DFT results

[PET-OMAD-S (machine-learned potential)] BaTaTe₃ in #194, P = 4.5 GPa: mean atomic volume = 28.2 Å³ per atom
[PET-OMat-S (machine-learned potential)] lead sulfite (PbSO₃) in #11, -2% axial strain in the [001] direction: mean atomic volume = 15.2 Å³ per atom [observed: unstrained PbSO3 (P21/m): volume 14.77 Å³/atom (diffraction)]
[PET-OMat-S (machine-learned potential)] RbAu₃NI in #156: mean atomic volume = 31.2 Å³ per atom
[PET-OMAD-S (machine-learned potential)] ordered AuCl₀.₅Br₀.₅ in #123: mean atomic volume = 19.5 Å³ per atom